First-principles data

We ran PBEsol on ordered Sn0.5Ge0.5(100) [Pmma] (6.5 Å film, hydrogen-capped) and found that its computed E_g is 0.88 eV. We ran PBE on CuAuGe2(10-10) [P-3m1] (13.7 Å film) and found that its computed E_g is 0.00 eV. We ran HSE06@PBE on cubic zinc selenide(110) (10.0 Å film) and found that its computed E_g is 2.77 eV. Measurements on bulk ZnSe (F-43m) find a band gap of 2.8 eV (bulk). When the (10-10) surface of WMoN2 [P-3m1] (7.3 Å film) is calculated with PBE, the computed E_g is 0.00 eV. We ran r2SCAN+D3(BJ) on NdOI [P4/nmm] and found that its computed E_g is 1.62 eV. We ran GLLB-SC on ordered ZnS0.5Se0.5 [R3m] and found that its computed E_g is 2.71 eV. When SC16 aluminum arsenide(001) (13.9 Å film) is calculated with PBEsol, the computed E_g is 1.01 eV. Experiment gives bulk AlAs (zinc blende, F-43m) a band gap of 2.15 eV (300 K, indirect). When the (010) surface of GeSiO4 [Cmmm] (15.3 Å film) is calculated with HSE06@PBE, the computed E_g is 4.01 eV. When a film, in (100) orientation, of cesium bifluoride (about 9 Å thick (on the ordered crystal's own axes), with Br for the outermost F) is calculated with PBEsol, the computed E_g is 4.02 eV. When In3P2As [P3m1] is calculated with HSE03, the computed E_g is 0.86 eV. When a film, in (010) orientation, of AlGa2NP2 (about 7 Å thick (on the ordered crystal's own axes), with As for the outermost P) is calculated with PBE, the computed E_g is 1.73 eV. We ran HSE06@PBE on a nanosheet of antimony telluride [Pnma] (1 layer) and found that its computed E_g is 1.20 eV. When bulk Sb2Te3 (R-3m) is measured, the band gap is 0.28 eV. We ran PBE on the (010) surface of W3GeSi5 [Cm] (6.8 Å film) and found that its computed E_g is 0.00 eV. When GaAl3P3As [Amm2] is calculated with PBEsol0, the computed E_g is 2.55 eV. When a sheet of InSe [R3m] (1 layer) is calculated with LDA, the computed E_g is 1.52 eV. Experimentally, InSe (R3m) has a band gap of 1.62 eV (nanostructure, 4 layers, 300 K, Photoluminescence). We ran HSE06 on Na2H6SeSO10 [P1] and found that its computed E_g is 6.14 eV. When Ga2Al3P4Sb [Cm] is calculated with PBE0@PBE, the computed E_g is 2.09 eV. We ran r2SCAN+D3(BJ) on ordered SnS1.5Se0.5 [Pmn21] and found that its computed E_g is 1.07 eV. We ran HSE06@PBE on Be2MgAs2(11-20) [P-3m1] (3.8 Å film) and found that its computed E_g is 2.47 eV. We ran HSE06@PBE on Al3As2Sb(100) [Imm2] (8.3 Å film) and found that its computed E_g is 1.67 eV. We ran HSEsol on Nb2ScYO8 [P2] and found that its computed E_g is 5.12 eV. We ran LAK on the (010) surface of NaNO2 [Imm2] (8.1 Å film) and found that its computed E_g is 2.23 eV. As measured, bulk NaNO2 (Imm2) has an optical gap of 3.14 eV (single crystal, 298 K, approximate, optical absorption edge). When tetragonal zirconia(100) (3.6 Å film) is calculated with HSEsol, the computed E_g is 5.11 eV. Experiment gives bulk ZrO2 (tetragonal, P42/nmc) a band gap of 5.8 eV. When a nanosheet of zirconium nitride bromide [Pmmn] (2 layers) is calculated with HSE06@PBE, the computed E_g is 3.13 eV. When NbTaAsP(100) [Imm2] (5.0 Å film) is calculated with LDA, the computed E_g is 0.00 eV. We ran LDA (VWN) on GaInSc3N5 [Cm] and found that its computed E_g is 0.98 eV. We ran LDA on Mg4AsBr3Cl2 [P-62m] and found that its computed E_g is 2.02 eV. We ran LDA on the (110) surface plane of thortveitite (scandium disilicate) (5.0 Å film) and found that its computed E_g is 3.66 eV. When In2AlGa3N6 [Cm] is calculated with SCAN, the computed E_g is 1.35 eV. We ran PBEsol on a film, in (11-20) orientation, of AlBN2 (about 7 Å thick ({110} on the underlying cubic axes), with Sb for the outermost Al) and found that its computed E_g is 1.96 eV. When a nanosheet of BiSnSbTe4 [R3m] (2 layers) is calculated with HSE06, the computed E_g is 0.69 eV. We ran PBEsol on ordered KCl0.6Br0.4(11-20) [R-3m] (6.8 Å film) and found that its computed E_g is 3.93 eV.